First-principles data

Formula & Symmetry & Case & Theory & Remark & Result & expt. \\
\hline
1T-TaSe2 & P-3m1 & - & r2SCAN+rVV10 & - & V/N 22.2 Å^3/atom & TaSe2 (P63/mmc): volume 21.75 Å³/atom (diffraction) \\
L21 Ni₂MnIn & - & - & r2SCAN meta-GGA & - & V/N 13.7 Å^3/atom & volume 14.01 Å³/atom (diffraction) \\
InGaAlAs3 & Pmm2 & - & DFT (PBEsol) & - & largest As–ligand distance in the first coordination shell 2.613 angstrom & - \\
3C-SiC & No. 216 & - & r2SCAN meta-GGA & - & theoretical smallest direct gap 5.062 eV & smallest direct gap 6.0 eV (3C, 298 K) \\
theta-Al₂Cu & - & at 6 gigapascals & r2SCAN+D4 & - & electronic DOS in a window of about ±0.2 eV centered on the Fermi energy 0.303 states/eV per atom & - \\
NiPdIn₂ & No. 12 & - & PET-OMat-S (machine-learned potential) & - & B0 102 GPa & - \\
Tl-2201 (Tl₂Ba₂CuO₆) & No. 139 & (100) plane strained biaxially by -1.5% & DFT (PBEsol) & doubtful & electronic DOS in a window of about ±0.4 eV centered on the Fermi energy 0.123 states/eV per atom & - \\
PtMoSe₃Te & No. 156 & - & optB88-vdW & - & electronic DOS in a window of about ±0.2 eV centered on the Fermi energy 0.530 states/eV per atom & - \\
Fe₃Co₂Ni₇ & No. 47 & (001) plane strained biaxially by -3% & DFT (PBE) & - & V/N 10.8 Å^3/atom & - \\
CaZn3S4 & Amm2 & - & MACE-MPA-0 (machine-learned potential) & - & E_form -0.99 eV/atom & - \\
Sc₂InGaN₄ & No. 47 & - & DFT (PBEsol) & - & softest optical mode frequency at q = 0 (negative if unstable) -50.62 cm⁻¹ & - \\
CdInGaSe₄ & No. 82 & - & GLLB-SC & - & theoretical band-gap energy 2.23 eV & - \\
SnS & - & 2D sheet, isotropic in-plane strain of -1.5% & r2SCAN meta-GGA & doubtful: it relaxed to a cell whose proportions differ from the given one's by over 8% & strain energy per atom 2.747 meV/atom; average in-plane stress σ2D (+ tensile, − compressive) -0.688 N/m & - \\
RuIr₃O₈ & No. 148 & - & MACE-MPA-0 (machine-learned potential) & - & V/N 10.1 Å^3/atom & - \\
Ag₂PdAl & No. 216 & - & r2SCAN meta-GGA & - & electronic DOS in a window of about ±0.2 eV centered on the Fermi energy 0.304 states/eV per atom; average Fermi velocity 12.08 10⁵ m/s & - \\
InAlGa₂S₆ & No. 8 & - & DFT (PBEsol) & - & V/N 19.9 Å^3/atom & - \\
Cs₄PdNiBi₄ & No. 12 & - & HSE06 hybrid DFT & - & theoretical band-gap energy 0.89 eV & - \\
Y₂O₃ & No. 60 & fixed In₂O₃ cell & HSE06@PBE & - & theoretical band-gap energy 6.35 eV & unstrained Y2O3 (Ia-3): band gap 5.6 eV (approximate value) \\
Ba2CoWO6 & Fm-3m & - & WC & - & electronic DOS in a window of about ±0.2 eV centered on the Fermi energy 0.468 states/eV per atom; spin polarization near the Fermi level -99.93 %; highest spin moment of any atom 2.614 Bohr magnetons & ordered moment 2 μB (cubic double perovskite, rock-salt ordered, powder, for Co, 2 K, neutron diffraction) \\
WSSe & No. 187 & P6̄m2 site ordering, fraction of unlike pairs = 35% & PBE+D3(BJ) & - & V/N 18.6 Å^3/atom & - \\
NiSi₂ & No. 225 & - & DFT (PBE) & - & electronic DOS in a window of about ±0.2 eV centered on the Fermi energy 0.304 states/eV per atom; average Fermi velocity 6.869 10⁵ m/s & - \\
SnPtS3Se & - & sheet, +6% uniaxial strain along a shortest lattice vector, other dimensions held & DFT (PBEsol) & doubtful & ionization potential (IP) 6.23 eV & - \\
Ca₂FePO₆ & No. 36 & - & PBE+U & - & highest spin moment of any atom 4.220 Bohr magnetons & - \\
Au₅Ag & No. 10 & - & r2SCAN meta-GGA & - & electronic DOS in a window of about ±0.2 eV centered on the Fermi energy 0.251 states/eV per atom & - \\